{"formula": "FeCo₂ intermetallic", "case": "(001)-oriented film, approximately 8 Å in thickness, {0001}-oriented in the parent hexagonal frame, manganese in place of the outermost iron", "xc": "DFT (PBEsol)", "work function Φ [eV]": 4.94}
{"formula": "PtTe", "sg": "R-3m", "case": "(10-11) surface, 13.5 Å film", "xc": "DFT (PBEsol)", "surface formation energy [J/m2]": 0.91}
{"formula": "HgPb₂Sn intermetallic", "sg": "Cm", "xc": "PET-OMAD-S (machine-learned potential)", "remark": "doubtful", "enthalpy of formation [eV per atom]": 0.01}
{"formula": "GaAlAsSb", "sg": "P3m1", "xc": "DFT (PBEsol)", "elastic constant C33 [GPa]": 128.4, "elastic constant C44 [GPa]": 27.00}
{"formula": "HfZr₂Ni₃Al₃ intermetallic", "sg": "Amm2", "case": "(010) slab, d_slab = 5.9 Å", "xc": "DFT (PBEsol)", "electronic DOS in a window of about ±0.2 eV centered on the Fermi energy [states/eV per atom]": 1.006}
{"formula": "ZnSiN2", "sg": "R3m", "case": "(11-20) surface, 9.2 Å film", "xc": "DFT (PBE)", "surface formation energy [J/m2]": 0.92}
{"formula": "VWTa₂Ge₂Si₆", "sg": "I4mm", "xc": "DFT (PBEsol)", "V/N [Å³ per atom]": 14.1}
{"formula": "Ti4CN3", "sg": "P4/mmm", "case": "(110) surface, 8.5 Å film", "xc": "PET-OMat-S (machine-learned potential)", "surface formation energy [J/m2]": 1.16}
{"formula": "ScAl₃O₆ (scandium aluminum oxide)", "sg": "P-3m1", "case": "neutral Al-on-Sc antisite, simulation box of 40 atoms", "xc": "B3LYP", "theoretical maximum bandgap in the neighbourhood of the Fermi energy [eV]": 5.723, "theoretical energy separation between the highest filled and lowest empty states [eV]": 5.723}
{"formula": "Nb2Mo2Se3S3", "sg": "Pm", "xc": "r2SCAN meta-GGA", "crystal density [g/cm³]": 6.314, "average nearest-neighbor distance [Å]": 2.461, "lattice parameter along the a axis [Å]": 6.413, "b lattice parameter [Å]": 3.345, "unit-cell edge length c [Å]": 9.023, "lattice angle β of the conventional cell [°]": 105.1}
{"formula": "ZrWN₂ (zirconium tungsten nitride)", "sg": "P-6m2", "case": "substitutional Sn impurity at the Zr site, dopant: Sn, 25%", "xc": "DFT (PBEsol)", "electronic DOS in a window of about ±0.4 eV centered on the Fermi energy [states/eV per atom]": 0.401}
{"formula": "KLaC₂O₆ (100)", "sg": "Pmn2₁", "case": "d_slab = 7.7 Å", "xc": "PBE+D3(BJ)", "VBM depth below vacuum [eV]": 5.65}
{"formula": "Al5PAs4", "sg": "R3m", "xc": "MS2", "theoretical smallest direct gap [eV]": 2.555}
{"formula": "InAl4Sb5", "sg": "Cm", "case": "neutral Al vacancy (site 4 of 4), 30-atom cell", "xc": "HSEsol", "remark": "doubtful: the step to a band edge, which was taken from another method's bands, may not hold here", "theoretical energy separation between the highest filled and lowest empty states [eV]": 0.000}
{"formula": "Au₄As₅P", "sg": "Cm", "xc": "HSE06 hybrid DFT", "remark": "doubtful: it includes the strain energy of another functional's geometry", "energy relative to the composition-weighted average of Au₂P₃ and Au₂As₃ in their C2/m forms [meV per atom]": 28.03}
{"formula": "PbHCl", "sg": "P63/mmc", "xc": "DFT (PBEsol)", "lattice parameter along the a axis [Å]": 3.927, "unit-cell edge length c [Å]": 8.528, "crystal density [g/cm³]": 7.106, "average nearest-neighbor distance [Å]": 2.549, "minimum nearest-neighbour distance [Å]": 2.267}
{"formula": "In₃Al₃SbP₂As₃", "sg": "P31m", "case": "substitutional Ga impurity at the Al site, substituted fraction x = 1/9", "xc": "HSE06@PBE", "theoretical maximum bandgap in the neighbourhood of the Fermi energy [eV]": 1.572, "theoretical energy separation between the highest filled and lowest empty states [eV]": 1.572}
{"formula": "RhAuPb4", "sg": "I422", "xc": "DFT-LDA", "electronic DOS in a window of about ±0.2 eV centered on the Fermi energy [states/eV per atom]": 0.515}
{"formula": "In₃GaN₄ (indium gallium nitride)", "sg": "Cm", "case": "(010) slab, d_slab = 3.4 Å", "xc": "DFT (PBEsol)", "surface formation energy [J/m2]": 1.19}
{"formula": "IrTe₂ (iridium telluride)", "sg": "C2/m", "case": "(010) slab, d_slab = 6.0 Å", "observed": "IrTe2 (P-3m1): work function = 5.3 eV (single crystal, (001) face, 298 K, photoemission secondary-electron edge)", "xc": "DFT (PBEsol)", "work function Φ [eV]": 4.98}
{"formula": "rock salt TiC", "sg": "Fm-3m", "case": "substitutional N impurity at the C site, substituted fraction x = 1/16", "xc": "r2SCAN meta-GGA", "lattice parameter along the a axis [Å]": 4.327, "average nearest-neighbor distance at the 6-coordinate dopant site [Å]": 2.163, "per-atom volume change ΔV/V_0 [%]": -0.417}
{"formula": "Ga2CO", "sg": "Cm", "xc": "revPBE+D3", "theoretical E_gap [eV]": 0.00}
{"formula": "Eu₃Sb₅O₁₂", "sg": "I-43m", "xc": "DFT (PBEsol)", "largest atomic spin magnetic moment [Bohr magnetons]": 6.008}
{"formula": "SnSi₂ (tin silicide)", "sg": "P3m1", "xc": "HSE06@PBE", "theoretical smallest direct gap [eV]": 0.657}